{"compound": "ZrSnS4", "space_group": "No. 11", "system": "freestanding sheet, 2 ML", "method": "HSE06+D3", "cleavage energy [J/m²]": 0.2}
{"compound": "gurimite (Ba3V2O8)", "system": "point defect H_O (5-fold site), site fraction 1/16", "method": "DD-r2SCANH", "calculated widest DOS gap near the Fermi level EF [eV]": 4.286, "calculated HOMO-LUMO gap [eV]": 4.286, "total magnetization of the cell [Bohr magnetons]": 1, "largest on-site spin moment [Bohr magnetons]": 0.732, "experiment": "undoped Ba3V2O8 (R-3m): band gap 3.8 eV (powder, diffuse reflectance)"}
{"compound": "NiAg2Cu5", "space_group": "No. 47", "system": "point defect Li_Cu (next to 2 Ag and 10 Cu), site fraction 1/20", "method": "PBEsol", "substitution energy [eV]": -0.3}
{"compound": "KAg2VO4", "space_group": "I-42m", "system": "(100) surface, 11.6 Å film", "method": "r2SCAN+D3(BJ)-ATM", "EA [eV]": 4.1}
{"compound": "NaAgC2", "space_group": "P4/mmm", "system": "(110) surface, 7.9 Å film", "method": "HSE06", "calculated minimum vertical band gap [eV]": 3.181}
{"compound": "Ni12AgSn3", "space_group": "No. 123", "method": "PBEsol", "bulk modulus [GPa]": 190}
{"compound": "ZnNbF6", "space_group": "P312", "system": "neutral F vacancy, 24-atom cell", "method": "r²SCAN", "DOS within ~0.4 eV of EF [states/eV per atom]": 0.712}
{"compound": "LaInAl", "space_group": "No. 157", "system": "neutral point defect Al_i, 27-atom supercell", "method": "HISS", "remark": "doubtful: the cells may differ in a second way, such as a distortion that only some of them made, so their differences needn't come from the stated change", "DOS within ~0.4 eV of EF [states/eV per atom]": 0.328}
{"compound": "Hf2SnS5Te", "space_group": "No. 156", "method": "r2SCAN+D3(BJ)", "DOS within ~0.4 eV of EF [states/eV per atom]": 0.126}
{"compound": "ordered Na0.5Li0.5TiIrSn", "space_group": "No. 115", "method": "r2SCANh", "median optical excitation energy [eV]": 3.935}
{"compound": "HfSn3S6Se2", "space_group": "No. 156", "system": "neutral point defect S_Sn (site 3 of 3), 36-atom supercell", "method": "r2SCAN+D3(BJ)", "average outward relaxation of the first-neighbor shell around the defect [Å]": -0.092, "maximum host-atom displacement Δr_max [Å]": 0.098}
{"compound": "(10-10)-oriented TaWCo4 surface", "space_group": "No. 186", "system": "t_film = 4.0 Å", "method": "PET-OMat-S (machine-learned potential)", "surface formation energy [J/m²]": 2.7}